ThCdRb2Se4 (#10) / PET-OMat-S (machine-learned potential) / mean atomic volume: 32.3 A^3/atom
Co2RuSi2 (Fmmm) / r²SCAN+rVV10 / mean atomic volume: 12.0 A^3/atom
Pb3HgSe3Te (#160) / DFT-r2SCAN / mean atomic volume: 32.4 A^3/atom
wurtzite ZnS (P63mc) / DFT-r2SCAN / mean atomic volume: 19.6 A^3/atom [lab value: volume = 19.81 Å³/atom (diffraction)]
HfZn3Mg3O8 (#12) / DFT-PBEsol / mean atomic volume: 10.6 A^3/atom
Zn4PdCu2 (#139) / DFT-r2SCAN / mean atomic volume: 14.4 A^3/atom
Zr4C3P (Pm-3m) / DFT-HSE06 / mean atomic volume: 14.3 A^3/atom
ZrTi4N4 (#87) / GFN1-xTB (tight binding) / mean atomic volume: 10.4 A^3/atom
PbS2 (#227) / DFT-PBEsol / mean atomic volume: 25.7 A^3/atom
PdCs2H2 (#139) / optB86b-vdW / mean atomic volume: 25.9 A^3/atom
D022 VNi3 (I4/mmm), +1.6% uniaxial strain along [001] / DFT-HSE06 / mean atomic volume: 10.8 A^3/atom [lab value: unstrained VNi3 (I4/mmm): volume = 11.14 Å³/atom (diffraction)]
Ga3Ni3Ir3Mg2Li (#44) / DFT-HSE06 / mean atomic volume: 13.0 A^3/atom